Simulation summary

SCAN predicts that ZrTiSi4 (space group #22) has a density of states within about 0.4 eV of the Fermi level of 0.345 states/eV per atom.
DFT-r2SCAN predicts that Y2TaNbO8 (space group #3) has a formation energy of -3.56 eV/atom.
DFT-PBEsol predicts that K4SeTe(11-20) surface (space group #166) (11.1-Å-thick slab) has an electron affinity of 1.94 eV.
PBE0@PBE predicts that Li3Zn2SbO6(010) surface (space group #12) (4.6-Å-thick slab) has a computed smallest direct gap of 4.529 eV.
DFT-r2SCAN gives RuIr(11-20) surface (space group #166) (5.4-Å-thick slab) a work function of 4.85 eV.
SCAN gives Zn4SnSiGe2N8 (space group P1) a mean electron effective mass of 0.20 m_e.
DFT-PBE predicts that a neutral Mo vacancy (next to 3 C) in Mo4AlCP2 (space group P-3m1) (32-atom cell) has a mean outward shift of the defect site's first shell of neighbours of -0.085 Å and a largest shift of a host atom of 0.135 Å.
non-SCC DFTB+LJ (tight binding) predicts that an atomically thin sheet of BN (space group #42) (2-layer-thick film) has a mean electron effective mass of 0.52 m_e.
DFT-PBE predicts that a neutral Ru vacancy in Be4MnRu (space group P63mc) (36-atom cell) has a density of states within about 0.4 eV of the Fermi level of 0.385 states/eV per atom, a spin polarisation near the Fermi level of 26.30 %, a net spin moment of the cell of 16.71 μB and a largest spin moment on one atom of 2.893 μB.
HSE06@PBE gives monoclinic ZrO2 a computed band gap of 5.61 eV. In experiments on it, the band gap is 5.83 eV (monoclinic, direct).
DFT-PBEsol predicts that a neutral interstitial hydrogen atom (H_{i}) in zinc-blende AlN (supercell of 54 atoms) has a largest shift of a host atom of 0.144 Å.
DFT-PBE predicts that cubic CdSe (space group #216) has a lattice constant a of 6.201 Å, a density of 5.331 g/cm³, a mean distance to the nearest neighbour of 2.685 Å and a mean distance from Cd to its 4 nearest neighbours of 2.685 Å. In experiments on it, a = 6.05 Å (sphalerite, 298 K) and the density is 5.66 g/cm³ (zinc blende).
PW91 gives a neutral vacant hafnium site (VHf) in TiHfCN (space group #160) (supercell of 28 atoms) a density of states within about 0.4 eV of the Fermi level of 0.197 states/eV per atom.
PET-MAD-S 1.6 (machine-learned potential) gives Pb6Se2STe3 (space group #8) a bulk modulus of 43 GPa.
EAM (force field) predicts that TiW3(010) surface (space group #65) (4.5-Å-thick slab) has a surface energy of 2.23 J/m2.
optB88-vdW gives a neutral vacant tellurium site (VTe) (site 3 of 4) in WTiMo2Te8 (space group #8) (24-atom cell, chemical potentials of the pure elements) (remark: doubtful: it includes the strain energy of another functional's geometry) a formation energy of 2.96 eV.
DFT-PBEsol predicts that CdZn3S3Se (space group #8) has a lattice constant a of 6.771 Å, a lattice constant b of 3.909 Å, a lattice constant c of 13.10 Å, a density of 4.702 g/cm³, a mean distance to the nearest neighbour of 2.363 Å and a mean distance from Se to its 4 nearest neighbours of 2.426 Å.
DFT-PBEsol predicts that rock-salt ScN(110) surface (7.9-Å-thick slab) has a density of states within about 0.2 eV of the Fermi level of 0.127 states/eV per atom.
r²SCAN+D3(BJ) predicts that an atomically thin sheet of WMoS4 (space group #8) (2-layer-thick film) has a computed band gap of 1.35 eV. When WMoS4 (alloy, P63/mmc) is measured, the band gap is 2.2 eV (1 layer, 300 K, scanning tunnelling spectroscopy).
vdW-DF predicts that cubic double perovskite Ba2CaMoO6(110) surface (6.0-Å-thick slab) has an electron affinity of 2.13 eV.
DFT-PBEsol predicts that the (100) surface of Mg3SSeTe (space group Imm2) (4.3 Å film) (remark: doubtful: the cells may differ in a second way, such as a distortion that only some of them made, so their differences needn't come from the stated change) has an ionization energy of 5.52 eV.
PBE0@PBE gives a (11-20)-oriented slab of Hg2Zn3S5 (around 8 Å in thickness, indices relative to the ordered structure's axes) an ionization energy of 6.91 eV.
DFT-PBE gives the (100) surface of NiAgIn4 (space group I422) (6.8 Å film) a density of states within about 0.2 eV of the Fermi level of 0.557 states/eV per atom.
DFT (LDA) gives In2SeS(100) surface (space group #31) (8.1-Å-thick slab) a computed band gap of 0.80 eV.
DFT-PBEsol gives a neutral arsenic-on-indium antisite (AsIn) in CuPt-ordered InGaAs2 (space group #160) (28-atom cell, chemical potentials of the pure elements) (remark: doubtful) a formation energy of 1.32 eV.
DFT-PBEsol gives a neutral aluminum self-interstitial (Al_{i}) in Al3AsSb2 (space group #156) (36-atom cell, chemical potentials of the pure elements) (remark: doubtful) a formation energy of 1.89 eV.
HSE06@PBE predicts that Ge2N2O(010) surface (space group #36) (11.7-Å-thick slab) has a computed smallest direct gap of 3.008 eV.
DFT (LDA) predicts that 2H-LaBr2 (space group P63/mmc) has a density of states within about 0.2 eV of the Fermi level of 1.463 states/eV per atom.
DFT (LDA) gives the (0001) surface of In2S3 (space group R-3c) (11.7 Å film) a computed smallest direct gap of 0.763 eV. Experiment gives bulk In2S3 (β, I41/amd) a smallest direct gap of 2.03 eV (300 K, optical).
MS2 gives HfGe2(001) surface (space group #63) (9.4-Å-thick slab) (remark: doubtful: it includes the strain energy of another functional's geometry) a surface energy of 1.42 J/m2.
DFT-PBEsol predicts that Fe2RhCo (space group #225) has a volume of 12.2 Å³/atom.
DFT (LDA) predicts that HfO2(100) surface (space group #137) (8.8-Å-thick slab) has an ionization energy of 5.39 eV.